[r2SCAN+D3(BJ)] C₅H₃ClN₂O₂ (space group P1, No. 1), at 4 gigapascals: lowest zone-center optical phonon frequency (negative if imaginary) = 80.49 cm^-1
[r²SCAN] Rb₂KAg₃Sb₂ (space group R-3m, No. 166), (10-10) biaxial strain, ε = +2%: atomic volume = 34.0 Å³ per atom
[r²SCAN] K₂CaSnSe₄ (space group P2/m, No. 10) (remark: doubtful: the gap is so narrow that the bands may be inverted): CBM effective mass = 0.17 m_e
[GGA-PBEsol] FeCoPd₄Si₁₀ (space group C2/m, No. 12): electronic DOS in a window of about ±0.4 eV centered on the Fermi energy = 0.462 states/eV per atom, spin polarisation near the Fermi level = 0.67 %, largest single-site spin moment (m_max) = 0.212 μ_B
[DFT-LDA] HfZrC2 (space group P4/mmm) (remark: doubtful: it includes the strain energy of another functional's geometry): formation energy from the elements = -0.99 eV per atom
[PET-OMat-S (machine-learned potential)] La₂Cu₂S₅ (space group P4₂/m, No. 84): C44 = 14.41 GPa, νH = 0.353, longitudinal wave velocity of the polycrystalline aggregate = 4.470 km/s, S-wave velocity of the polycrystalline material = 2.133 km/s, Debye temperature ΘD from the average sound velocity = 254.1 K
[GLLB-SC] Li₂AgAsI₆ (space group R-3, No. 148): calculated direct band gap = 3.147 eV
[HSE] NaCaIrH₆ (space group P4/nmm, No. 129), (001) biaxial strain, ε = +0.8%: calculated direct band gap = 4.789 eV, E_strained − E_unstrained = 0.290 meV/atom, mean in-plane stress (negative in compression) = 0.739 GPa
[HSE] In2HfBr2I4 (space group C2/m), +3% biaxial strain in the (100) plane, other dimensions held: calculated band gap = 2.89 eV
[GGA-PBEsol] RuCo₂GeSi₂ (space group Amm2, No. 38): atomic volume = 11.7 Å³ per atom
[PET-OMat-S (machine-learned potential)] AgAlSe₂ (space group Amm2, No. 38): ΔE relative to the I-42d configuration = 131.7 meV/atom
[r2SCAN+D3(BJ)] C₁₀H₇F₂N₃O (space group P-1, No. 2), at 1 gigapascals: atomic volume = 9.3 Å³ per atom [measured: C10H7F2N3O (P-1) at ambient pressure: volume = 10.66 Å³/atom (294 K, diffraction)]
[DD-PBE0+SOC] ordered Hf₀.₂₅Ti₀.₇₅O₂ (space group P422, No. 89), lattice fixed to that of HfZr₃O₈: onset of the high-absorption region (α ≥ 10/μm) = 3.383 eV, reflectivity R(λ = 589 nm) = 19.47 %, refractive index at a wavelength of 589 nm = 2.580, k (589 nm) = 0.000, refractive index at a wavelength of 193 nm = 2.377, k (193 nm) = 1.567
[HSE03] AgNa₂AsS₄ (space group Pmn2₁, No. 31): calculated direct band gap = 2.504 eV
[PET-OMat-S (machine-learned potential)] CoNi₂ (space group C2/m, No. 12): bulk modulus B = 186 GPa
[evGW0@r2SCAN] C₅H₅BO₄ (space group P2₁/c, No. 14): calculated direct band gap = 5.646 eV